DFT results

Compound  Symmetry  System  Theory  Remark  Result  experimental value
monoclinic ordered RuGe0.5Si0.5  P2_1  -  PET-MAD-S 1.6+D3(BJ) (machine-learned potential)  -  formation energy -0.48 eV/atom  -
trigonal In2AlNP2  P3m1  (11-20)-oriented surface, slab thickness = 7.7 Å  LDA  doubtful: it includes the strain energy of another functional's geometry  surface energy 0.82 J/m2  -
demicheleite-(I) (bismuth sulfoiodide)  Pnma  -  PBEsol  -  formation energy -0.55 eV/atom  formation enthalpy = -116.3 kJ/mol (powder, 298 K, decomposition pressure measurements)
monoclinic ordered AlP0.25As0.25Sb0.5  Cm  (010)-oriented surface, slab thickness = 6.2 Å  HSE06  doubtful: the step to a band edge, which was taken from another method's bands, may not hold here  calculated band gap 0.74 eV  -
In2SiGeO7  Cm  -  LDA  -  highest zone-centre vibration of the computed cell 1078 cm⁻¹; energy of mixing from In2Si2O7 and In2Ge2O7 in the C2/m structure 3.174 meV/atom  -
rock-salt hafnium nitride  Fm-3m  -  r2SCAN  -  volume 11.5 Å³/atom  volume = 11.53 Å³/atom (diffraction)
B20 manganese monosilicide  -  (001)-oriented surface, slab thickness = 8.9 Å  PBEsol  -  work function 4.36 eV  -
tetragonal PbSnO2  P4mm  sheet, 3-layer stack  rev-vdW-DF2  doubtful  electron affinity 2.19 eV  -
Ga2O3  R-3  (11-20) surface, 10.2 Å film  r2SCAN+D4  doubtful: the cell isn't fully relaxed  calculated smallest direct gap 2.841 eV  bulk Ga2O3 (β, C2/m): smallest direct gap = 4.9 eV (ARPES)
Pb  -  (0001) film, about 12 Å thick, with Li for the outermost Pb  revPBE  doubtful  density of states within about 0.2 eV of the Fermi level 0.692 states/eV per atom  -
orthorhombic CaPbTi2O5S  Amm2  -  HSEsol  doubtful: it includes the strain energy of another functional's geometry  energy of mixing from Pb2Ti2O5S and Ca2Ti2O5S in the Amm2 structure 16.74 meV/atom  -
hexagonal ordered Si0.5Sn0.5  P-6m2  (0001)-oriented surface, d_slab = 14.1 Å, hydrogen termination  PBE  -  distance between the film's outermost nuclei other than H 11.16 Å; shortest distance between two atoms other than H 2.383 Å  -
Al4P3Sb  R3m  (11-20) surface, 4.0 Å film  r2SCAN  -  electron affinity 3.69 eV  -
monoclinic CoCu  C2/m  (100)-oriented surface, slab thickness = 8.2 Å  PBE  -  net magnetic moment 0.86 μB/atom  -
orthorhombic ordered Hf0.5Ti0.5Si  Pmc2_1  (010)-oriented surface, slab thickness = 10.3 Å  PBE  -  surface energy 2.35 J/m2  -
β-strontium disilicide  -  (100)-oriented surface, slab thickness = 4.4 Å  r2SCAN  doubtful: it includes the strain energy of another functional's geometry  surface energy 0.90 J/m2  -
hexagonal KNi2In9  P6/mmm  -  r2SCAN+rVV10  -  density of states within about 0.4 eV of the Fermi level 0.310 states/eV per atom  -
trigonal ordered Hf0.5Ti0.5Se2  P-3m1  neutral O interstitial defect, relative to the pure elements, supercell of 24 atoms  rev-vdW-DF2  -  formation energy -1.98 eV  -
tetragonal ordered Cd0.5Zn0.5Te  I-42d  (110)-oriented surface, slab thickness = 11.1 Å  r2SCAN  -  electron affinity 3.41 eV  -
rhombohedral Ge2MoCrTe6  R3  sheet, 2-layer stack  PBE+D3(BJ)  -  density of states within about 0.2 eV of the Fermi level 0.286 states/eV per atom; spin polarisation near the Fermi level 2.76 %; largest spin moment on one atom 2.852 μB  -
Ru4GeSi3  R3  neutral Ru vacancy (next to 1 Ge, 6 Ru and 6 Si), 32-atom cell, from the pure elements  PBE  doubtful: it includes the strain energy of another functional's geometry  formation energy 1.16 eV  -
rock-salt lead selenide  Fm-3m  (110)-oriented surface, slab thickness = 8.6 Å  r2SCAN+rVV10  -  ionization energy 4.83 eV  -
orthorhombic W2MoSi6  Fmmm  (110)-oriented surface, slab thickness = 3.9 Å  PBE  -  density of states within about 0.2 eV of the Fermi level 0.578 states/eV per atom  -
monoclinic Au2Cu5  C2/m  (100)-oriented surface, slab thickness = 13.1 Å  PBEsol  -  mean distance to the nearest neighbour 2.537 Å; distance between the film's outermost nuclei 12.20 Å; shortest distance between two atoms 2.486 Å  -